Task: estimate the vdW-DF-cx result for Hf3NbN4 [R-3m].
Answer: calculated electronic band gap 0.00 eV

Task: estimate the SevenNet-l3i5 (machine-learned potential) result for MgGeO3 [R32] ((0001) in-plane biaxial strain of +1.2%).
Answer: energy relative to the unstrained structure 3.316 meV per atom and mean biaxial stress (tension positive) 4.339 GPa

Q: What does GGA-PBEsol give for Ti2SiGe [P-6m2] (+2% biaxial strain in the (11-20) plane, other dimensions held)?
A: The average band velocity magnitude at EF is 2.915 10⁵ m/s, the energy relative to the unstrained structure is 11.00 meV per atom and the mean biaxial stress (tension positive) is 5.164 GPa.

Measurements on unstrained SiC (α, P63mc) find an electron mass of 0.6 m_e (averaged effective mass).
Q: What does LDA give for 33R-SiC [R3m] (-1% uniaxial strain along [1-100])?
A: The conduction-band effective mass is 0.49 m0.

Q: What does PET-OMAD-S (machine-learned potential) give for Cs2TlAuBr6 [Fm-3m]?
A: The atomic volume is 33.7 Å³ per atom.

Q: What does HSE06@PBE give for a 2D sheet of Bi2SeTe2 (uniaxial strain εyy = +1%, y in-plane and ⊥ shortest lattice vector) (remark: doubtful)?
A: The valence band maximum below the vacuum level is 6.22 eV.

Task: estimate the LAK result for Ge3Si3N8 [P-6] ((0001) in-plane biaxial strain of -2%).
Answer: direction-averaged hole mass mh (harmonic mean) 1.320 m0

Experiment gives Cu3Se2 (P-421m) a volume of 17.56 Å³/atom (diffraction).
Q: What does r²SCAN give for Cu3Se2 [Cmm2]?
A: The atomic volume is 17.4 Å³ per atom.

Task: estimate the PBE+U result for 1:2 ordered perovskite Sr3NiTa2O9.
Answer: ΔHf -3.19 eV atom⁻¹

Q: What does PBE+U give for Sr2LaVO6 [I4/m]?
A: The lattice constant a is 5.856 angstrom and the c lattice constant is 8.518 angstrom.

Experiment gives ZnGeN2 (Pna21) a band gap of 3.2 eV (powder, diffuse reflectance at room temperature).
Q: What does HSE06@PBE give for orthorhombic ZnGeN2?
A: The calculated electronic band gap is 3.17 eV.

Task: estimate the LDA result for SnSi3C4 [P-43m] (uniaxial [111] strain of -1.2%) (remark: without LO-TO splitting).
Answer: ω_max(Γ) 809 cm^-1

Task: estimate the r²SCAN result for a 2D sheet of TiSeTe (remark: doubtful).
Answer: workfunction 4.95 eV

Task: estimate the PBE+D3 result for CaIn2SbP [P63mc].
Answer: calculated electronic band gap 0.00 eV

Q: What does PET-OMAD-S (machine-learned potential) give for Mg2CdZn2O5 [R3m] (uniaxial strain ∥ [0001]: +3%, transverse dimensions constant)?
A: The energy relative to the unstrained structure is 7.430 meV per atom and the uniaxial stress σ (positive in tension) is 6.328 GPa.

Q: What does GGA-PBE give for KGdIr2S6 [P4/mmm]?
A: The lattice constant a is 4.619 angstrom, the c lattice constant is 9.603 angstrom, the mass density is 6.265 g cm⁻³, the mean distance to the closest neighbouring atom is 2.515 angstrom, the min. Gd–1NN distance is 2.972 angstrom and the distance from Gd to its farthest first-shell neighbor is 3.266 angstrom.

Q: What does LDA give for SrAu2S4 [I41/a]?
A: The direction-averaged hole mass mh (harmonic mean) is 1.638 m0.

Task: estimate the GGA-PBEsol result for TiW2 [I4/mmm].
Answer: mass density 14.73 g cm⁻³, mean distance to the closest neighbouring atom 2.699 angstrom, lattice constant a 3.140 angstrom, c lattice constant 9.500 angstrom and average distance from the Ti site to its 8 nearest neighbors 2.757 angstrom

Q: What does SevenNet-l3i5 (machine-learned potential) give for CaPbZr2O6 [P4/mmm]?
A: The ΔHf is -2.72 eV atom⁻¹.

Task: estimate the PET-OMat-S (machine-learned potential) result for Ti2Pt2AlP [R3m].
Answer: softest optical mode frequency at q = 0 (negative if unstable) 76.50 cm^-1

Q: What does GGA-PBEsol give for Sr3HfZrO7 [I4mm]?
A: The atomic volume is 14.6 Å³ per atom.

Task: estimate the PET-OMat-S (machine-learned potential) result for NbW6 [Fmmm] (+1% uniaxial strain along [001]).
Answer: energy relative to the unstrained structure 1.502 meV per atom and uniaxial stress σ (positive in tension) 2.988 GPa

Q: What does GGA-PBEsol give for TiWO5 [Pmm2]?
A: The ΔHf is -2.49 eV atom⁻¹.

Task: estimate the r2SCAN+rVV10 result for Ag2InSn [Cmmm] (+1% biaxial strain in the (010) plane) (remark: doubtful).
Answer: density of states within about 0.2 eV of the Fermi energy 0.292 states/eV per atom